Computed values

Q: What does GGA-PBE give for BeHgS2 (space group R3m)?
A: The bulk modulus B_0 is 63 GPa.

Task: estimate the PET-MAD-S 1.6 (machine-learned potential) result for monoclinic Zr₃HfSi₂Ge₂ (space group Pm).
Answer: bulk modulus B_0 125 GPa

Measurements on NbP (I41md) find a bulk modulus of 207 GPa (synchrotron XRD in a diamond anvil cell).
Task: estimate the GGA-PBEsol result for hexagonal NbP (space group P-6m2).
Answer: bulk modulus B_0 200 GPa

Task: estimate the PBE+U result for Li2ZrWO6 (space group P4/m).
Answer: bulk modulus B_0 134 GPa

Task: estimate the GGA-PBEsol result for C15 Zn₂Hf.
Answer: bulk modulus B_0 125 GPa

In the lab, unstrained KBr (rocksalt, Fm-3m) shows a bulk modulus of 14.8 GPa (293 K).
Q: What does DFT-LDA give for cubic KBr (space group Fm-3m) (in the unit cell of KI)?
A: The bulk modulus B_0 is 6 GPa.

Task: estimate the GGA-PBEsol result for tetragonal AuNaSe (space group P4/nmm).
Answer: bulk modulus B_0 44 GPa

Q: What does MACE-MPA-0 (machine-learned potential) give for tetragonal Y₂PN (space group P4/mmm)?
A: The bulk modulus B_0 is 109 GPa.

In the lab, Co (Fm-3m) shows a bulk modulus of 182 GPa (300 K).
Task: estimate the GGA-PBE result for face-centered cubic Co.
Answer: bulk modulus B_0 207 GPa

Q: What does GGA-PBEsol give for cubic RhTe (space group Fm-3m)?
A: The bulk modulus B_0 is 139 GPa.

In the lab, InAs (zincblende, F-43m) shows a bulk modulus of 60 GPa.
Q: What does PET-MAD-S 1.6 (machine-learned potential) give for orthorhombic InAs (space group Immm)?
A: The bulk modulus B_0 is 62 GPa.

Q: What does MACE-MPA-0 (machine-learned potential) give for rhombohedral Zn₂Cd₂MgO₅ (space group R3m)?
A: The bulk modulus B_0 is 104 GPa.